Q: What does PBE give for TiVO4 (space group Cm) (+3% uniaxial strain along [010], other dimensions held)?
A: The maximum site-projected spin moment is 1.006 μ_B, the strain energy per atom is 8.715 meV atom⁻¹ and the uniaxial stress (tension positive) is 7.944 GPa.

Q: What does r2SCAN give for CaCoO$_6$Si$_2$ (space group C2/c)?
A: The maximum site-projected spin moment is 2.707 μ_B.
When it is measured, the ordered moment is 3.3 μB (for Co, neutron powder diffraction).

Q: What does PBE+U give for F$_3$FeHg$_3$O$_3$ (space group P1)?
A: The maximum site-projected spin moment is 4.280 μ_B.

Q: What does PBE+U give for the sodium iron hafnium oxide NaFeHfO$_4$ (space group Pmc2$_1$)?
A: The maximum site-projected spin moment is 4.310 μ_B.

Task: estimate the PBEsol result for monoclinic Gd$_2$O$_3$ (space group C2/m) (-3.6% biaxial strain in the (001) plane, other dimensions held).
Answer: maximum site-projected spin moment 6.776 μ_B, strain energy per atom 44.46 meV atom⁻¹ and average in-plane normal stress (+ tensile, − compressive) -14.55 GPa

Task: estimate the PBE result for Cl$_2$H$_4$MnO$_2$ (space group C2/m).
Answer: maximum site-projected spin moment 4.492 μ_B

Task: estimate the PBEsol result for CuMnO2 (space group P-1).
Answer: maximum site-projected spin moment 3.474 μ_B
Measurements on it find an ordered moment of 3.05 μB (triclinic, magnetically ordered, powder, for Mn, earlier neutron diffraction).

Task: estimate the HSE06 result for the copper nickel selenide Cu$_2$NiSe$_3$ (space group P$\bar{6}$m2) (at 6 GPa) (remark: doubtful: the run may have ended in a false, metastable or unconverged electronic or spin state).
Answer: maximum site-projected spin moment 1.042 μ_B